Formula  Symmetry  System  Theory  Result  observed
white tin (Sn)  -  -1% axial strain in the [001] direction  DFT-LDA  V/N 25.9 Å3/atom  unstrained Sn (I41/amd): volume 27.06 Å³/atom (298 K, diffraction)
tetragonal HfTaTi2N4  I4/mmm, #139  in the HfZrTi2N4 lattice  N12  density of states N(E) averaged over approximately E_F ± 0.2 eV 0.463 states/eV per atom  -